Calculations on NaGeSb (P3m1, #156) with r2SCAN yield a volume per atom of 27.7 A^3/atom.
Measurements on unstrained CuSn (P63/mmc) find a volume of 19.33 Å³/atom (diffraction). Calculations on NiAs-type CuSn ((0001) plane strained biaxially by -1%) with r²SCAN+SOC yield a volume per atom of 18.3 A^3/atom.
With r²SCAN+D3(BJ), we obtain for In2Ti6O (P-3m1, #164) a volume per atom of 15.8 A^3/atom.
Calculations on RhCu2CsCl6 (R-3, #148) (at 6 GPa) with SevenNet-0 (machine-learned potential) yield a volume per atom of 22.3 A^3/atom.
With PBEsol, we obtain for VAl (Cmcm) a volume per atom of 14.1 A^3/atom.
With PBEsol, we obtain for Y3SbBi2 (P-3m1) a volume per atom of 29.7 A^3/atom.
Calculations on Sc3RbCu2O6 (C2/m) with SevenNet-l3i5 (machine-learned potential) yield a volume per atom of 14.4 A^3/atom.
With PBEsol, we obtain for Al3BP4 (Amm2, #38) a volume per atom of 18.1 A^3/atom.
Calculations on phosphorus mononitride (PN) (C2/m, #12) with PET-OMat-S+D3(BJ) (machine-learned potential) yield a volume per atom of 19.8 A^3/atom.
With HSE06, we obtain for Al2Ga2AsSb3 (Cm, #8) a volume per atom of 27.5 A^3/atom.
Calculations on SiGe4C (P3m1) (at 4.5 GPa) with HSE06 yield a volume per atom of 17.9 A^3/atom.
With LDA, we obtain for hydrogen (H) (P6_3/mmc, #194) a volume per atom of 6.9 A^3/atom.
Calculations on Ba3CaFe2Se9 (P3m1) with PBEsol (remark: not the ground state) yield a volume per atom of 26.7 A^3/atom.
Calculations on BiLaRb2S4 (P2/m, #10) with PBEsol yield a volume per atom of 28.9 A^3/atom.
Calculations on ZnAlPS (R3m) (+2% biaxial strain in the (10-10) plane) with PBEsol yield a volume per atom of 20.3 A^3/atom.
With HSE03, we obtain for Nb4TiTaSi4 (P4/m, #83) ((001) plane strained biaxially by -0.5%) a volume per atom of 15.4 A^3/atom.
With r2SCAN, we obtain for In3NAs2 (P3m1, #156) ((10-10) plane strained biaxially by -2%) a volume per atom of 23.4 A^3/atom.
Calculations on CuPd2Zn (Fm-3m, #225) ((110) plane strained biaxially by -0.8%) with CHGNet 0.3.0 (machine-learned potential) yield a volume per atom of 14.0 A^3/atom.
Calculations on ordered MgTe0.5Se0.5 (P4/mmm, #123) with r²SCAN+D4 yield a volume per atom of 23.2 A^3/atom.
With LAK, we obtain for ordered Mg0.75Zn0.25O (P-6m2, #187) ((0001) plane strained biaxially by -0.75%) a volume per atom of 11.1 A^3/atom.
With HSE06+D3(BJ), we obtain for ordered ZrS1.5Te0.5 (P3m1, #156) a volume per atom of 23.0 A^3/atom.
In the lab, Cu2O (Pn-3m) shows a volume of 12.96 Å³/atom (diffraction). Calculations on Cu2O (Pn-3m) with LAK yield a volume per atom of 13.6 A^3/atom.
With r²SCAN+D3(BJ), we obtain for B2NP (P-4m2, #115) a volume per atom of 8.5 A^3/atom.
With PET-OMat-S+D3(BJ) (machine-learned potential), we obtain for AlGaIn3As5 (Cm, #8) a volume per atom of 26.1 A^3/atom.
Calculations on TiSn2Se4Te2 (C2/m, #12) with rVV10 yield a volume per atom of 28.8 A^3/atom.
With PBEsol, we obtain for Ni2W3 (C2/m, #12) a volume per atom of 13.5 A^3/atom.
With PBEsol, we obtain for CrTi5 (P4/mmm, #123) a volume per atom of 15.6 A^3/atom.
With PBEsol, we obtain for Ni2Te (P6_3/mmc, #194) a volume per atom of 15.1 A^3/atom.
Calculations on ordered Pt3Te1.5Se0.5 (R3, #146) with MACE-MPA-0 (machine-learned potential) yield a volume per atom of 20.9 A^3/atom.
Calculations on Pt4GaSi (P4/mmm) with PBEsol yield a volume per atom of 15.7 A^3/atom.
With rev-vdW-DF2, we obtain for La2Mg (Cmcm, #63) a volume per atom of 34.1 A^3/atom.
Calculations on high-temperature barium germanate with r2SCAN yield a volume per atom of 17.1 A^3/atom.